PtSn₃S₇Se (R3m) (uniaxial strain ε = -0.5% along [0001]) was studied in r2SCAN (remark: doubtful), where its mean electronic relative permittivity equals 7.332 and its long-wavelength refractive index (mean over directions) equals 2.708.
Within PBE, rubidium auride (Pm3̄m) (under biaxial strain of +1.5% in the (001) plane) is found to have a mean electronic relative permittivity of 5.164.
SnSi3C4 (P3m1) (+3% biaxial strain in the (0001) plane) was studied in PBE, where its mean electronic relative permittivity equals 7.881.
PdCaCl₆ (R3̄) was studied in PBE (remark: doubtful), where its mean electronic relative permittivity equals 5.020 and its long-wavelength refractive index (mean over directions) equals 2.240.
Experimentally, unstrained KZnF3 (Pm-3m) has an electronic permittivity of 2.17 (single crystal, infrared reflectivity at room temperature) and a refractive index of 1.53 (at 589 nm). cubic perovskite potassium trifluorozincate (Pm3̄m) (uniaxial strain ε = -0.8% along [001]) was studied in AM05, where its mean electronic relative permittivity equals 2.364, its long-wavelength refractive index (mean over directions) equals 1.538 and its birefringence (extraordinary less ordinary index) equals -0.001.
AlGaYN₃ (P3m1) was studied in r2SCAN, where its mean electronic relative permittivity equals 5.930.
HgMg3S2Se2 (P3m1) was studied in PBEsol (remark: doubtful), where its mean electronic relative permittivity equals 5.696 and its long-wavelength refractive index (mean over directions) equals 2.387.
AlIn₂P₂As (Cm) (uniaxial strain ε = +2% along [010]) was studied in PBEsol (remark: doubtful), where its mean electronic relative permittivity equals 11.20 and its long-wavelength refractive index (mean over directions) equals 3.347.